K2N2SO5 (Pnma): calculated and measured properties

Volume
- calculated, r2SCAN meta-GGA: 14.06 Å³/atom
- measured: 14.21 Å³/atom (293 K, diffraction)